Calculated properties

Q: What does r2SCAN+rVV10 give for CdPbSe2 (No. 187) (using the CdSnSe2 cell parameters)?
A: The average nearest-neighbor distance is 2.682 Å and the avg. NN distance at the Pb site (3 neighbors) is 2.828 Å.

Task: estimate the SevenNet-l3i5 (machine-learned potential) result for BaCaHf2O6 (No. 6).
Answer: G_H 37.55 GPa, E_VRH 103.6 GPa, Poisson's ratio (Hill) 0.380, longitudinal sound velocity v_l (polycrystalline) 5.173 km/s, S-wave velocity of the polycrystalline material 2.279 km/s and Debye temperature from elastic constants 314.3 K

Task: estimate the PBEsol result for rock-salt sodium iodide (+2.4% biaxial strain parallel to (001), zero out-of-plane strain).
Answer: average nearest-neighbor distance 3.196 Å, shortest I nearest-neighbour distance 3.196 Å and d_max from I to its first coordination shell 3.273 Å

Q: What does LAK give for Ag3PS4 (Pmn21)?
A: The orientationally averaged effective hole mass (harmonic average) is 0.867 m0.

Task: estimate the TPSS result for Ag2CuSn (Pmn21) (-3.6% biaxial strain in the (001) plane).
Answer: average DOS within approximately ±0.2 eV of the Fermi level 0.254 states/eV per atom

Q: What does MACE-MPA-0 (machine-learned potential) give for ScTaReZn (No. 216)?
A: The compression modulus is 171 GPa.

Q: What does HSE06@PBE give for PbZrO3 (Amm2) (+1.6% biaxial strain in the (010) plane)?
A: The theoretical electronic band gap is 3.74 eV.

Q: What does HSE06@PBE give for tetragonal rutile tin dioxide (+1.6% biaxial strain parallel to (001), zero out-of-plane strain)?
A: The theoretical electronic band gap is 2.40 eV.
In the lab, unstrained SnO2 (rutile, P42/mnm) shows a band gap of 3.8 eV (powder, UV-vis-NIR diffuse reflectance).